compound, space group, measured, theory, calculated direct band gap [eV]
LiNiO2, P21/c, LiNiO2 (R-3m): band gap = 0.4 eV (powder), r2SCAN+U, 0.28